Simulation summary

We ran DFT-PBE on orthorhombic KLaCrO4 [No. 65] (spins antiparallel between neighbouring (001) planes) and found that its atomic volume is 13.5 A^3/atom.
When tetragonal AsSb [No. 123] is calculated with DFT-PBEsol, the near-Fermi-level density of states (DOS, window half-width ≈ 0.2 eV) is 0.469 states/eV per atom.
When rhombohedral SrCaO2 [No. 166] is calculated with rigid-ion Morse (force field), the wavenumber of the lowest-lying optical phonon at the Brillouin zone centre (negative if imaginary) is 162.3 1/cm.
We ran DFT-PBEsol on orthorhombic CuCoPtNi [No. 47] and found that its near-Fermi-level density of states (DOS, window half-width ≈ 0.2 eV) is 1.385 states/eV per atom, its spin polarization around the Fermi energy is -64.67 % and its maximum local spin moment is 1.769 Bohr magnetons.
When monoclinic SnSSe [No. 10] (uniaxially strained by +2% along [001]) is calculated with r2SCAN+D3(BJ)-ATM, the theoretical minimum direct band gap is 1.408 eV.
When orthorhombic SrSi6N8 [No. 44] is calculated with DFT-PBEsol (remark: without LO-TO splitting), the top zone-centre optical mode is 1089 1/cm.
We ran PET-OMat-S+D3(BJ) (machine-learned potential) on hexagonal Al2SeS [No. 187] and found that its atomic volume is 22.9 A^3/atom.
When brownmillerite barium indium oxide (uniaxially strained by +1% along [001]) is calculated with MACE-MPA-0+D3(BJ) (machine-learned potential), the elastic strain energy is 0.612 meV/atom and the uniaxial normal stress (compression negative) is 1.122 GPa.
When monoclinic Fe7Co [No. 10] is calculated with MACE-MPA-0 (machine-learned potential), the atomic volume is 11.8 A^3/atom.
When monoclinic PdAg2Cu3Sn2 [No. 6] (uniaxially strained by -0.8% along [100]) is calculated with PET-MAD-S 1.6 (machine-learned potential), the atomic volume is 15.9 A^3/atom.
We ran DFT-r2SCAN on trigonal TiSn2S5Se [No. 156] and found that its theoretical bandgap energy is 0.44 eV.
When zinc-blende SiGe is calculated with GFN1-xTB (tight binding), the theoretical minimum direct band gap is 1.856 eV.
We ran PET-OMat-S (machine-learned potential) on trigonal Al4GaP7N12 [No. 156] and found that its wavenumber of the lowest-lying optical phonon at the Brillouin zone centre (negative if imaginary) is -732.1 1/cm.
We ran DFT (LDA) on cubic TiCo2Hg [No. 225] and found that its atomic volume is 13.0 A^3/atom.
We ran DFT-r2SCAN on a 2D form of CaH4MgO4 (constrained to the CaH4CdO4 lattice) and found that its ionization potential is 5.09 eV.
We ran DFT-PBEsol on rhombohedral W3Mo3Co7 [No. 160] (+3% [0001] uniaxial strain, lateral dimensions fixed) and found that its net magnetization is 0.14 μB/atom.
We ran DFT-PBE on monoclinic Zr7C3N4 [No. 12] and found that its near-Fermi-level density of states (DOS, window half-width ≈ 0.4 eV) is 0.270 states/eV per atom.
When orthorhombic AlBN2 [No. 38] is calculated with GLLB-SC, the directional harmonic mean hole mass ⟨1/mh*⟩⁻¹ is 1.460 m₀.
When orthorhombic manganese(II) telluride (MnTe) [No. 63] (biaxially strained by +4.5% in the (001) plane) is calculated with DFT-r2SCAN (remark: doubtful: it relaxed to a cell whose proportions differ from the given one's by over 8%), the maximum local spin moment is 4.368 Bohr magnetons, the elastic strain energy is 29.37 meV/atom and the half-trace of the in-plane stress tensor (compression negative) is 4.065 GPa. In experiments on unstrained MnTe (NiAs type, P63/mmc), the ordered moment is 5 μB (for Mn).
We ran DFT-PBE on monoclinic Ni4B3 [No. 15] (biaxially strained by +2% in the (100) plane) and found that its longest B bond length in the first coordination shell is 2.128 Å and its lattice strain perpendicular to the (100) planes is -1.395 %.
We ran SCAN on rhombohedral Pb2SeTe [No. 166] and found that its theoretical bandgap energy is 0.80 eV. Measurements on PbSe0.5Te0.5 (alloy, Fm-3m) find a band gap of 0.3 eV (300 K, optical gap).
When delta2-molybdenum mononitride is calculated with DFT-PBEsol, the near-Fermi-level density of states (DOS, window half-width ≈ 0.2 eV) is 0.794 states/eV per atom and the Fermi-surface average of vF is 3.686 10⁵ m/s.
We ran DFT-r2SCAN on monoclinic HfNbNO3 [No. 4] (biaxially strained by -1% in the (001) plane) (remark: doubtful) and found that its me* is 2.05 m₀.
We ran DFT-PBEsol on orthorhombic Ni2AgCuAl2 [No. 38] and found that its longest Al bond length in the first coordination shell is 3.152 Å.
We ran DFT-PBEsol on a 2D form of Sb2SeTe2 and found that its ionization potential is 4.96 eV.
When hexagonal PtNiSi [No. 194] (at a pressure of 10 GPa) is calculated with DFT-r2SCAN, the N(EF) is 0.455 states/eV per atom.
When HoFe10Si2 [Immm] is calculated with DFT-PBE, the a is 4.732 Å, the unit-cell edge length b is 8.280 Å and the c is 8.332 Å.
We ran DFT-PBE on rhombohedral CdZnS2 [No. 160] and found that its wavenumber of the lowest-lying optical phonon at the Brillouin zone centre (negative if imaginary) is 54.42 1/cm.
When RuNiAl2 [P4/mmm] is calculated with RPBE, the atomic volume is 13.1 A^3/atom.
When hexagonal CaReH9 [No. 194] is calculated with HSE06@PBE, the theoretical bandgap energy is 4.46 eV.
We ran GFN1-xTB (tight binding) on hexagonal indium(III) nitride and found that its C44 is 22.84 GPa, its Poisson's ratio (Voigt–Reuss–Hill average) is 0.335, its empirical Vickers hardness estimate is 4.310 GPa, its longitudinal sound velocity vl (polycrystalline) is 4.326 km s⁻¹, its vt (polycrystal) is 2.156 km s⁻¹ and its elastic-constant Debye temperature TD is 277.8 K. When InN (P63mc) is measured, the Vickers hardness is 11.2 GPa and the Debye temperature is 660 K (wurtzite, calorimetric, calorimetry). When InN (P63mc) is measured, the C44 is 55 GPa (film, grazing-incidence inelastic x-ray scattering).
We ran DFT-PBEsol on monoclinic In3GaTe2Se2 [No. 5] and found that its shortest Ga–neighbor distance in the first coordination shell is 2.448 Å and its longest Ga bond length in the first coordination shell is 2.655 Å.